{"compound": "NdMnNiGe2", "space_group": "I-4m2, #119", "method": "r²SCAN", "remark": "4f moments left out", "net magnetic moment [μB per atom]": 0.8}
{"compound": "ScPtSn", "space_group": "P-62m, #189", "method": "r²SCAN", "shear modulus [GPa]": 51.6, "Young's modulus [GPa]": 137}
{"compound": "rhombohedral AgBiSe2", "space_group": "R-3m, #166", "method": "HSE06", "volume [Å³ per atom]": 25, "experiment": "volume = 24.77 Å³/atom (diffraction)"}
{"compound": "ScNiSi", "space_group": "P-62m", "method": "r²SCAN", "volume [Å³ per atom]": 14, "experiment": "ScNiSi (Pnma): volume = 14.81 Å³/atom (diffraction)"}
{"compound": "Mn5Ir3N", "space_group": "P4/mmm, #123", "method": "r²SCAN", "largest atomic moment [μB]": 3.14, "magnetisation [T]": 0.00, "size of the spin polarisation at Fermi level [%]": 0.0, "lead of parallel spins over the best other order [meV per magnetic atom]": -343}
{"compound": "Nb2S5", "space_group": "P21/m", "method": "r²SCAN", "density [g/cm³]": 3.77, "energy above competing phases [meV/atom]": 104, "cohesive energy [eV/atom]": 4.90, "states at Fermi level [per eV per atom]": 0.18}
{"compound": "Tl2PtS2", "space_group": "Pbam, #55", "method": "r2SCAN+rVV10, under hydrostatic pressure", "bulk modulus under hydrostatic pressure [GPa]": 48}
{"compound": "Rb2NaVF6", "space_group": "Fm-3m, #225", "method": "r2SCAN+U", "density [g/cm³]": 3.96, "energy above competing phases [meV/atom]": -54, "experiment": "density = 3.92 g/cm³ (elpasolite, powder)"}